Sn2SiGeO8 in Imm2; r2SCAN (remark: doubtful: it includes the strain energy of another functional's geometry); mixing enthalpy with respect to I41md SnGeO₄ and I41md SnSiO₄ 3.014 meV per atom
TaWTe₄ in Cm, atomically thin sheet, 2 monolayers; LDA; electronic density of states near the Fermi level (within about 0.2 eV) 0.544 states/eV per atom
Hf₂Ti₂NbC₃N₂ in Imm2; SevenNet-0 (machine-learned potential); ΔEf -1.24 eV atom⁻¹
Mg₂Cd₃Te₅ in R3m; PBEsol; a 4.582 angstrom; c lattice constant 55.91 angstrom; ρ 5.017 g/cm³; avg. NN distance rNN 2.798 angstrom; min. internuclear distance 2.788 angstrom
TiTe₂ (titanium ditelluride), atomically thin sheet; PBEsol; workfunction 4.82 eV
BaYCu₂O₅ in P4/mmm; PBE; a 3.892 angstrom; c lattice constant 7.563 angstrom
LiPdO₆Cl in P312; PBE0@PBE; theoretical largest spacing between adjacent energy levels near the Fermi level 3.732 eV; theoretical energy gap between occupied and unoccupied states 3.732 eV
Co₄Cu(001) surface in Immm, slab thickness = 18.2 Å; r2SCAN; electronic density of states near the Fermi level (within about 0.2 eV) 0.761 states/eV per atom; spin polarization around the Fermi energy -63.44 %; largest atomic spin magnetic moment 1.946 μ_B
hexagonal GST124 in R-3m, atomically thin sheet, 1 layer thick; r2SCAN; CBM depth below vacuum 4.14 eV
Ge₇C in P-43m; LAK; electronic density of states near the Fermi level (within about 0.4 eV) 0.072 states/eV per atom
ScInN₂ in P4/mmm; SevenNet-0 (machine-learned potential); lowest zone-center optical phonon frequency (negative if imaginary) 152.8 cm^-1
LaLuF6 in P2/m, Hf substituting for La, 1 in 4; PBE0; theoretical largest spacing between adjacent energy levels near the Fermi level 7.459 eV; theoretical energy gap between occupied and unoccupied states 2.260 eV; net spin magnetic moment per cell 1 μ_B; largest atomic spin magnetic moment 0.376 μ_B
GeSi2C2Sn in I-4m2, neutral Sn vacancy, 30-atom cell; LDA; electronic density of states near the Fermi level (within about 0.4 eV) 0.224 states/eV per atom
SnSi₃(100) surface in C2/m, 13.2 Å layer with hydrogen surface passivation; HSE06@PBE; theoretical minimum vertical band gap 1.472 eV
In₂AsSb(11-20) surface in P3m1, slab thickness = 6.7 Å; HSE06; theoretical electronic band gap 1.33 eV; vs experimental value: InAs0.50Sb0.50 (alloy, zinc blende, F-43m): band gap = 0.11 eV (film, 5 K, magneto-infrared transmission)
RuTe2 in Pa-3, (001) surface, 9.6 Å film; r2SCAN; CBM depth below vacuum 4.29 eV